First-principles data

MgCdSn2P2As2 [P1]
functional: HSE06
lowest optical phonon at the zone centre (negative if imaginary): 63.25 cm⁻¹

tetragonal iron cobalt germanide Fe$_{3}$Co$_{4}$Ge [P4/mmm]
functional: HSE06
formation energy: -0.41 eV/atom

rhombohedral In$_{5}$N$_{2}$As$_{3}$ [R3m], at 3 GPa
functional: r2SCAN
remark: without LO-TO splitting
highest zone-center phonon: 542 cm-1

tetragonal Sr-Zn-Mg-Ga compound SrZn$_{2}$MgGa [I4mm]
functional: HSE06
computed band gap: 0.00 eV

monoclinic potassium bismuth selenide K$_{3}$BiSe$_{4}$ [C2/m], on the lattice of Ag3BiSe4
functional: HSE06
density of states within about 0.2 eV of the Fermi level: 0.135 states/eV per atom

Ti2RhZn [Fm-3m], on the lattice of Sc2RhZn
functional: r2SCAN
density of states within about 0.2 eV of the Fermi level: 1.222 states/eV per atom
mean Fermi velocity: 2.270 10⁵ m/s

cubic Y-Rh-Pd-Zn compound YRhPdZn [F$\bar{4}$3m]
functional: PBEsol+SOC
remark: doubtful: it includes the strain energy of another functional's geometry
formation energy: -0.64 eV/atom

tetragonal Rb$_{2}$SBr$_{4}$ [I4/mmm]
functional: r2SCAN+SOC
electron effective mass: 0.72 m_e

orthorhombic CN [Pnnm]
functional: r2SCAN
remark: without LO-TO splitting
highest zone-center phonon: 1351 cm-1
lab value: CN (Pbca): highest zone-centre phonon 2340 cm⁻¹ (20 K, Raman spectroscopy)

monoclinic HfSnSi$_{2}$CGe$_{3}$ [Cm]
functional: LDA
remark: doubtful: it includes the strain energy of another functional's geometry
formation energy: 0.23 eV/atom

1T-titanium disulfide, +3.38% shear strain between [11-20] and [1-100]
functional: vdW-DF-cx
lowest optical phonon at the zone centre (negative if imaginary): 152.6 cm⁻¹

rhombohedral barium hafnium antimonide BaHfSb$_{2}$ [R$\bar{3}$m]
functional: PBEsol
volume: 30.8 Å³/atom

tetragonal Au-In compound AuIn$_{5}$ [P4/mmm]
functional: PBEsol
formation energy: -0.05 eV/atom

orthorhombic KAu$_{2}$PSe$_{4}$ [I222], at 1.5 GPa
functional: r2SCAN
volume: 26.5 Å³/atom

Sr3CuAg2As3 [R32], -1% biaxial strain in the (10-10) plane
functional: r2SCAN+rVV10
volume: 23.6 Å³/atom

hexagonal Sc-Zr-Cu-Ga compound ScZrCu$_{4}$Ga$_{2}$ [P$\bar{6}$m2]
functional: HSE06
density of states within about 0.2 eV of the Fermi level: 0.296 states/eV per atom

Li2PbI4 [C2/m]
functional: HISS+SOC
computed band gap: 2.81 eV

orthorhombic europium silver arsenide Eu$_{4}$AgAs [Cmmm]
functional: r2SCAN+D3(BJ)
remark: without LO-TO splitting
highest zone-center phonon: 126 cm-1

Ti2V2CN3 [Imm2]
functional: rSCAN
remark: doubtful: it includes the strain energy of another functional's geometry
formation energy: -1.40 eV/atom

tetragonal calcium lanthanum aluminum nitride Ca$_{2}$LaAlN [P4/mmm]
functional: r2SCAN
volume: 24.5 Å³/atom

orthorhombic W$_{2}$NbC$_{2}$Si [Amm2]
functional: r2SCAN
computed band gap: 0.00 eV

tetragonal molybdenum iridium silicide Mo$_{2}$IrSi$_{3}$ [P4/mmm], +2% biaxial strain in the (110) plane
functional: PBEsol
lowest optical phonon at the zone centre (negative if imaginary): 52.71 cm⁻¹

TaNbCu2Si4 [P4mm]
functional: HSE06
density of states within about 0.2 eV of the Fermi level: 0.137 states/eV per atom

orthorhombic scandium gallium nitride ScGa$_{2}$N$_{3}$ [Immm], on the lattice of ScIn2N3
functional: r2SCANh
computed band gap: 1.31 eV

orthorhombic In-Sn compound In$_{3}$Sn [Pmmn]
functional: LDA
remark: doubtful
density of states within about 0.2 eV of the Fermi level: 0.448 states/eV per atom

hexagonal Ti-Pt-Cu compound TiPtCu [P$\bar{6}$m2]
functional: PET-OMAD-S (machine-learned potential)
shear modulus (Hill average): 43.62 GPa
Young's modulus (Hill average): 121.4 GPa
elastic constant C11: 294.1 GPa
elastic constant C12: 204.1 GPa
elastic constant C13: 91.41 GPa
elastic constant C33: 321.3 GPa

rhombohedral GeSi$_{13}$ [R3m]
functional: LDA
computed smallest direct gap: 1.347 eV

orthorhombic indium gallium arsenide InGa$_{5}$As$_{6}$ [Pmm2]
functional: rev-vdW-DF2
remark: doubtful: the gap is so narrow that the bands may be crossed or inverted
computed band gap: 0.06 eV

CrB-type yttrium monosilicide, -3% uniaxial strain along [010]
functional: optPBE-vdW
density of states within about 0.2 eV of the Fermi level: 0.522 states/eV per atom
mean Fermi velocity: 4.371 10⁵ m/s
energy relative to the unstrained cell: 12.67 meV/atom
uniaxial stress, positive in tension: -6.296 GPa

monoclinic Mn-Fe compound Mn$_{2}$Fe [C2/c]
functional: HSE03
volume: 10.0 Å³/atom

RhClIBr [C2]
functional: rVV10
remark: doubtful
hole mass (harmonic mean over directions): 3.132 m_e

tetragonal lanthanum lutetium lithium oxide La$_{3}$LuLi$_{4}$O$_{4}$ [I4mm]
functional: optPBE-vdW
volume: 23.7 Å³/atom